Computed values

BaAgPSe4 (space group I-4), on the lattice of BaAgPS4
functional: BLYP
calculated bandgap: 1.44 eV

NiAu3In (space group I4mm), under 5 GPa pressure
functional: GGA-PBEsol
calculated bandgap: 0.00 eV

ordered Ta0.625Nb0.375N (space group Amm2)
functional: GGA-PBEsol
calculated bandgap: 0.00 eV

Na4MgSi2Se6 (space group C2), -2% uniaxial strain along [100]
functional: B1WC
calculated bandgap: 3.75 eV
measured: unstrained Na4MgSi2Se6 (C2): band gap 2.85 eV (UV-vis-NIR diffuse reflectance)

ScNi6Zn (space group P-6m2)
functional: HSE
calculated bandgap: 0.00 eV

Pb3SnSe4 (space group C2/m), under 3 GPa pressure
functional: HSE
calculated bandgap: 0.25 eV

C27H22N2O (space group P-1), under 3 GPa pressure
functional: TASK
calculated bandgap: 2.17 eV

kawazulite (Bi2Te2Se), +1.5% [11-20] uniaxial strain
functional: HSE06+D3
calculated bandgap: 0.56 eV
measured: Bi2Te2Se (R-3m): band gap 0.3 eV (n-type)

Pb2Cd4Se3Te3 (space group Cm)
functional: HSE
calculated bandgap: 1.37 eV

Hf3CdC2 (space group P63/mmc), +0.8% biaxial strain in the (11-20) plane
functional: GGA-PBEsol
calculated bandgap: 0.00 eV

CoGa2O6 (space group Pnnm), spins alternating (001) planes
functional: r²SCAN
remark: doubtful: the gap is so narrow that the bands may be crossed or inverted
calculated bandgap: 0.02 eV

wurtzite ZnPo, (0001)-plane biaxial strain: +2%
functional: BLYP
calculated bandgap: 0.00 eV

Mn7Cr (space group I4/mmm)
functional: GGA-PBEsol
calculated bandgap: 0.00 eV

In4AlP3As2 (space group I-4m2), lattice fixed to that of In4AlP3Sb2
functional: HSE
calculated bandgap: 0.81 eV

α-AgGaO2 (space group R-3m)
functional: DFT-LDA
calculated bandgap: 0.62 eV
measured: band gap 2.38 eV (α, delafossite)

ZrAu3 (space group Pmmn), -3% biaxial strain in the (010) plane
functional: HSE
calculated bandgap: 0.00 eV

W2Ru5Ni (space group Amm2), (001)-plane biaxial strain: -1%
functional: GGA-PBEsol
calculated bandgap: 0.00 eV

IrCo2PdGa4 (space group C2/m), C2/m order
functional: HSE
calculated bandgap: 0.00 eV

Pb2HgTe2Cl2 (space group C2/m)
functional: DFT-LDA
calculated bandgap: 0.71 eV

ScAgZnAl (space group F-43m), on the lattice of ScCuZnAl
functional: HSE
calculated bandgap: 0.00 eV

Ta7Ni (space group Im-3m), +0.75% biaxial strain in the (110) plane
functional: GGA-PBEsol
calculated bandgap: 0.00 eV

BaIn4P2 (space group C2/m)
functional: r²SCAN
calculated bandgap: 0.00 eV

HfPb2 (space group Cmcm)
functional: GGA-PBEsol
calculated bandgap: 0.00 eV

ferruccite (NaBF4) (space group Cmcm)
functional: TPSS
calculated bandgap: 8.94 eV

Pb2Zn5S7 (space group R3m)
functional: HISS
calculated bandgap: 0.79 eV

AlTiTaO6 (space group P4_2nm)
functional: GW (G0W0 from r²SCAN)
calculated bandgap: 3.69 eV

HgZnSSe (space group R3m)
functional: PBE0
calculated bandgap: 1.42 eV

K4TaNb3N8 (space group P-4)
functional: TASK
calculated bandgap: 2.95 eV

Au6Sn2Bi3Sb (space group Amm2), +0.8% [001] uniaxial strain
functional: vdW-DF2
calculated bandgap: 0.00 eV

La2Zr2O7 (space group C2/m)
functional: GW (G0W0 from PBEsol)
calculated bandgap: 5.56 eV

C2N2 (space group Pbca), (001)-plane biaxial strain: +2%
functional: evGW@r²SCAN
calculated bandgap: 10.11 eV

LaSI (space group R-3m), lattice fixed to that of SmSI
functional: LDA+U+SOC
calculated bandgap: 2.24 eV